Computed values

Compound, Space group, Method, Remark, Calculated band gap [eV], experimental value
Sc3SnN2, "P63/mmc, hexagonal", HSE06 hybrid DFT, -, 0.0, -
HgFeF6, "P-1, triclinic", HSE06 hybrid DFT, -, 2.2, -
Fr3FeBr5, "Ibam, orthorhombic", r2SCAN+U+rVV10, -, 2.8, -
Bi3InSe6, "P21/m, monoclinic", HSE06 hybrid DFT, -, 1.2, "Bi1.5In0.5Se3 (alloy, R-3m): band gap 0.6 eV (film, optical)"
Dy2Ru2O7, "Fd-3m, cubic", r2SCAN meta-GGA, 4f levels left out, 0.1, -
Ag6TeF12, R-3, HSE06 hybrid DFT, -, 0.0, -
colemanite (CaB3O4(OH)3·H2O), -, HSE06 hybrid DFT, -, 7.6, -
Ca2FeMoO6, C2/m, HSE06 hybrid DFT, -, 1.0, -